Simulation summary

tetragonal Bi2CdO4 (I4/mmm), under 4 GPa
functional: DFT (PBEsol)
cell volume per atom: 14.4 A^3/atom
measured: Bi2CdO4 (I41/amd) at ambient pressure: volume 17.49 Å³/atom (293 K, diffraction)

SnCP2H5I3 (Amm2)
functional: r2SCAN meta-GGA
remark: doubtful
unit cell dimension c: 10.28 angstrom

trigonal Bi2GeSb2Te7 (P-3m1), +1.5% strain applied along the [11-20] axis
functional: rev-vdW-DF2
strain averaged over the two transverse directions: -0.503 %

tetragonal Al2Cu (I4/mmm), (001)-plane biaxial strain: +2.4%
functional: r2SCAN meta-GGA
relative change in the (001) interplanar spacing: -2.116 %

TiMoN2 (R-3m)
functional: DFT-LDA
calculated electronic band gap: 0.00 eV

cristobalite-type AsBO4 (I-4), (110)-plane biaxial strain: +1%
functional: DFT (PBEsol)
static dielectric constant: 5.8

trigonal Ga3STe2 (P-3m1), P-3m1-ordered, unlike-pair fraction 17%
functional: WC
remark: doubtful: it includes the strain energy of another functional's geometry
E_f: -0.29 eV/atom

monoclinic GeO6SiZr (P2)
functional: DFT (PBE)
E_f: -2.48 eV/atom

tetragonal CrLaNaO4 (P4/nmm)
functional: r2SCAN meta-GGA
total magnetic moment per atom: 0.29 μB/atom

monoclinic O8Si3Sn (C2/m), (010)-plane biaxial strain: -1%
functional: r2SCAN meta-GGA
hole effective mass (harmonic mean over directions): 1.307 m0
E_strain: 3.038 meV atom⁻¹
direction-averaged in-plane stress σ_ip (positive for tension): -5.190 GPa

monoclinic As12Ca11Fe2Zn4 (C2/m)
functional: DFT (PBE)
a: 29.47 angstrom
cell length b: 4.247 angstrom
unit cell dimension c: 11.32 angstrom
cell angle beta (conventional cell): 109.4 deg

tetragonal AsNi2SbZn2 (P4mm), -0.5% strain applied along the [001] axis
functional: optB88-vdW
cell volume per atom: 15.3 A^3/atom

CaCd2P2 (P-3m1), -2% biaxial strain in the (0001) plane
functional: GLLB-SC
CBM effective mass: 0.17 m0

SrCaSn2O6 (P4/mmm), on the lattice of SrCaTi2O6
functional: HSE06 hybrid DFT
calculated electronic band gap: 4.77 eV

trigonal CoFe5Se6 (P-3m1), -0.75% strain applied along the [11-20] axis
functional: PET-OMat-S (machine-learned potential)
cell volume per atom: 16.4 A^3/atom

orthorhombic CdO4PbZn (Pmma)
functional: r2SCAN meta-GGA
θ_D^el: 332.6 K

trigonal Al5InP6 (P31m)
functional: MACE-MPA-0+D3(BJ) (machine-learned potential)
remark: without LO-TO splitting
highest-frequency Γ mode without LO–TO splitting: 425 cm⁻¹

ScNiBO4 (Pmc21)
functional: r2SCAN meta-GGA
maximum atom-resolved spin moment: 1.700 μB

orthorhombic NbO6Pb2Sc (Pmm2), (010)-plane biaxial strain: -4.5%
functional: SevenNet-l3i5 (machine-learned potential)
E_strain: 39.59 meV atom⁻¹
direction-averaged in-plane stress σ_ip (positive for tension): -10.86 GPa

zinc-blende FeN
functional: DFT (PBE)
DOS within ~0.2 eV of E_F: 0.652 states/eV per atom
⟨v_F⟩: 3.665 10⁵ m/s

hexagonal InSiZr2 (P6_3/mmc)
functional: MACE-MPA-0 (machine-learned potential)
lowest ω_opt(Γ) (< 0 if imaginary): 61.73 cm⁻¹

monoclinic GaIn3Se4 (Cm)
functional: PET-OMat-S+D3(BJ) (machine-learned potential)
bulk modulus K: 28 GPa

Rb4CuVF8 (P4/mmm)
functional: PBE+U
a: 4.225 angstrom
unit cell dimension c: 14.00 angstrom

Ge3Sc2Se3Te3 (C2/m), at 1.5 GPa
functional: r2SCAN meta-GGA
CBM effective mass: 0.56 m0